Calculated properties

| Formula | Symmetry | System | Method | Remark | Result | experiment |
|---|---|---|---|---|---|---|
| MgGeAsP | P-4 | 2 + 2 superlattice | MACE-MPA-0 (machine-learned potential) | - | formation energy per atom -0.29 eV/atom | - |
| tetragonal Ti2TaNbRu4 | P4/mmm, no. 123 | periodic 1/1 multilayer | DFT (r2SCAN) | - | density of states within about 0.4 eV of the Fermi energy 0.628 states/eV per atom | - |
| orthorhombic RbO | Immm, no. 71 | - | DFT-PBEsol | - | calculated VBM–CBM gap 1.82 eV | - |
| PbBr2 | - | free-standing 2D crystal, bilayer, 0° twist, Br atop Br | rev-vdW-DF2 | - | calculated VBM–CBM gap 2.64 eV | - |
| PtS2 | - | free-standing 2D crystal, 2L, parallel, top-layer S over bottom-layer Pt | PBE+D3(BJ) | - | a-axis length 3.537 angstrom; ⟨d_NN⟩ 2.388 angstrom; height difference Δz between the highest and lowest atoms 7.851 angstrom; center-to-center interlayer distance 5.370 angstrom | - |
| ThCr2Si2-type SrCo2P2 | I4/mmm, no. 139 | - | DFT-PBE | - | mass density 5.339 g/cm3; ⟨d_NN⟩ 2.411 angstrom; a-axis length 3.789 angstrom; unit-cell parameter c 11.59 angstrom; mean bond length at the P site for 4-fold coordination 2.213 angstrom | a = 3.794, c = 11.61 Å (ThCr2Si2 type) |
| Zr3Hg | Pm-3n | - | DFT (LDA) | - | density of states within about 0.4 eV of the Fermi energy 0.764 states/eV per atom | - |
| trigonal RuCoNi | P3m1, no. 156 | - | DFT-PBE | - | mass density 10.04 g/cm3; ⟨d_NN⟩ 2.522 angstrom; a-axis length 2.592 angstrom; unit-cell parameter c 6.213 angstrom; mean bond length at the Ru site for 12-fold coordination 2.586 angstrom | - |
| tetragonal NbW2CrP2 | P4mm, no. 99 | - | PET-OMat-S (machine-learned potential) | - | formation energy per atom -0.26 eV/atom | - |
| ZrS2 | - | free-standing 2D crystal, 2L, θ = 180°, S atop S | DFT (LDA) | - | valence band maximum below the vacuum level 6.53 eV | - |
| A15 Mo3Pt | Pm-3n, no. 223 | - | DFT-PBE | - | average volume per atom 15.7 Å³/atom | volume 15.50 Å³/atom (diffraction) |
| orthorhombic LuSbPNF2 | Pmm2, no. 25 | periodic 1/1 multilayer | PET-MAD-S 1.6 (machine-learned potential) | - | average volume per atom 16.1 Å³/atom | - |
| In2Al2SbAsP2 | Pmm2 | 1 + 1 superlattice | TPSS | doubtful | m_h* (harmonic average over directions) 0.375 m0 | - |
| rhombohedral ScTlSe2 | R-3m, no. 166 | - | DFT-PBEsol | - | formation energy per atom -1.25 eV/atom | - |
| tetragonal Re6GaIr | P4/mmm, no. 123 | periodic 1/1 multilayer | DFT-PBEsol | - | density of states within about 0.4 eV of the Fermi energy 0.968 states/eV per atom | - |
| orthorhombic Ni2BC | Pmma, no. 51 | periodic 1/1 multilayer | DFT-PBEsol | - | mean bond length at the C site for 2-fold coordination 1.531 angstrom | - |